Simulation summary

| crystal | symmetry | system | theory | remark | result | experimental value |
|---|---|---|---|---|---|---|
| Pb2Ge3 | C2/m | on the lattice of Sn2Ge3 | DFT-PBEsol | - | calculated band gap 0.00 eV | - |
| titanium tantalum vanadium nitride (TiTa2V3N6) | P3m1, No. 156 | - | PET-OMat-S (machine-learned potential) | - | shear modulus (Hill average) 224.3 GPa; Young's modulus (Hill average) 545.6 GPa; elastic constant C11 618.4 GPa; elastic constant C12 151.6 GPa; elastic constant C13 145.8 GPa; elastic constant C33 769.7 GPa | - |
| MgCd2Zn5S8 | P3m1 | - | DFT-r2SCAN | doubtful: two programs disagree under PBEsol | hole mass (harmonic mean over directions) 0.695 m_e | - |
| Sr5CaAg4In2 intermetallic | C2/m, No. 12 | - | DFT-PBEsol | - | energy of formation -0.31 eV per atom | - |
| strontium cobalt arsenide (SrCo2As2) | I4/mmm, No. 139 | - | DFT (LDA) | - | density of states within about 0.2 eV of the Fermi level 0.729 states/eV per atom; spin polarisation near the Fermi level 7.38 %; largest spin moment on one atom 0.527 μB | - |
| Be2HgZnSe4 | Cm | +5.4% shear strain between [100] and [010] | DFT-PBEsol | doubtful | static permittivity 11.9 | - |
| Mg5CdO6 | P2/m | - | DFT-r2SCAN | - | lowest optical phonon at the zone centre (negative if imaginary) 138.7 cm⁻¹; mean lattice thermal conductivity at 300 K 9.555 W/(m K); mean lattice thermal conductivity at 300 K with a single isotope of each element 9.862 W/(m K) | - |
| Cd2Al2O5 | Ima2 | - | DFT-PBEsol | - | lowest optical phonon at the zone centre (negative if imaginary) -103.8 cm⁻¹ | - |
| In4BiSb3S12 | Pm | - | DFT-r2SCAN | - | density 4.797 g/cm³; mean distance to the nearest neighbour 2.557 Å; lattice constant a 9.403 Å; lattice constant b 3.867 Å; lattice constant c 13.51 Å; β of the conventional cell 90.36 ° | - |
| sodium ruthenium chloride (Na2RuCl6) | R-3, No. 148 | at the lattice parameters of Na2RuBr6 | rVV10 | - | net moment 0.22 μB per atom | - |
| sodium lanthanum telluride (NaLaTe2) | R-3m, No. 166 | - | WC | - | hole mass (harmonic mean over directions) 0.839 m_e | - |
| Ga (elemental gallium) | R-3m, No. 166 | - | PET-OMat-S (machine-learned potential) | - | volume 22.9 Å³ per atom | Ga (Cmcm): volume 18.63 Å³/atom (220 K, diffraction) |